Calculated properties

Formula, Space group, Case, experiment, Method, Remark, Result
Cu8GaGe2, No. 71, -, -, DFT (LDA), doubtful: it includes the strain energy of another functional's geometry, E_f 0.05 eV per atom
Cs2ScCl5, No. 123, "Hf(Sc), 1 in 4", -, DFT-PBEsol, -, net magnetic moment of the simulation cell (spin only) 0.999 μ_B; largest on-site spin moment 0.329 μ_B
La3N2S, No. 164, "neutral Vac(S), 24-atom cell, from the pure elements", -, DFT-r2SCAN, -, formation energy 5.11 eV
MgAg3In3, No. 148, -, -, PET-OMAD-S (machine-learned potential), -, arithmetic mean of the Voigt and Reuss shear moduli 26.51 GPa; aggregate Young's modulus Y (VRH) 69.44 GPa; elastic constant C11 81.19 GPa; elastic constant C12 40.11 GPa; elastic constant C13 42.07 GPa; elastic constant C33 161.2 GPa
Cs2Mo3As3, No. 187, "Al(As) (site 2 of 2), 1 in 12", -, DFT-PBEsol, -, electronic density of states near the Fermi level (within about 0.4 eV) 0.567 states/eV per atom
AgCu3Al12, No. 69, "Pd(Cu) (next to 4 Ag and 8 Al), 1 in 6", -, TM, doubtful: it includes the strain energy of another functional's geometry, substitution energy E_sub -1.28 eV
YIr4Ga6, No. 121, -, -, HISS, -, theoretical electronic band gap 0.00 eV
(100) SrV3O8 surface, No. 12, 12.9 Å film, -, DFT-r2SCAN, -, net magnetic moment μ 0.08 Bohr magnetons per atom
HfZrSnN, No. 187, "neutral Zr(i), 32-atom cell", -, DFT-HSE06, -, electronic density of states near the Fermi level (within about 0.4 eV) 0.352 states/eV per atom
YCo2Ge2, No. 67, "Pd(Co) (5-fold site), 1 in 12", -, MACE-MPA-0 (machine-learned potential), -, substitution energy E_sub -0.51 eV
Ru2Co3, Immm, "(001) surface, 12.6 Å film", -, DFT-PBEsol, -, net magnetic moment μ 0.77 Bohr magnetons per atom
GdCu2In, -, "thin film exposing the (110) face, about 9 Å thick", -, DFT-PBEsol, -, work function φ 3.50 eV
Pb3O4, P42/mbc, -, "band gap = 2.1 eV (powder, optical)", PBE0-1/3+SOC, -, theoretical widest gap in the density of states around EF 3.385 eV; theoretical HOMO-LUMO energy gap ΔEHL 3.385 eV
Pd2Ag7, No. 189, "Cd(Ag) (13-fold site), 1 in 21", -, DFT-r2SCAN, -, electronic density of states near the Fermi level (within about 0.4 eV) 0.293 states/eV per atom
GeSi4C2, No. 8, "neutral Vac(Si) (site 4 of 8), 42-atom cell, from the pure elements", -, PET-MAD-S 1.6 (machine-learned potential), -, formation energy -0.19 eV
NbFeB4, P6/mmm, -, -, DFT (LDA), -, electronic density of states near the Fermi level (within about 0.4 eV) 0.393 states/eV per atom
InAl2P2As, No. 8, -, -, DFT-r2SCAN, doubtful, conduction-band effective mass 0.33 m_e
Co9Se8, I4/mmm, -, -, SCAN+rVV10, -, electronic density of states near the Fermi level (within about 0.4 eV) 0.512 states/eV per atom
CdHg3ZnTe5, No. 5, -, -, DFT-PBEsol, -, theoretical HOMO-LUMO energy gap ΔEHL 0.000 eV
GdTe3, No. 63, -, -, rVV10+SOC, -, net magnetic moment μ 1.73 Bohr magnetons per atom
CuIn2PSe2, I-4m2, "Cd substituting for Cu, 1 in 5", -, DFT-HSE06, -, substitution energy E_sub 0.52 eV
(010) Ca3Ni2Ga3 surface, No. 12, 4.1 Å film, -, DFT-PBEsol, doubtful, electronic density of states near the Fermi level (within about 0.2 eV) 0.727 states/eV per atom
In3AlP2As2, No. 35, -, -, DFT-r2SCAN, -, unit-cell edge length a 8.315 angstrom; cell parameter along the b axis 8.345 angstrom; lattice parameter c 5.894 angstrom
ordered In0.25Ga0.75Se, -, "neutral Vac(Se) (site 2 of 4) in a sheet, 32-atom cell", -, DFT-r2SCAN, doubtful, CBM depth below vacuum 4.59 eV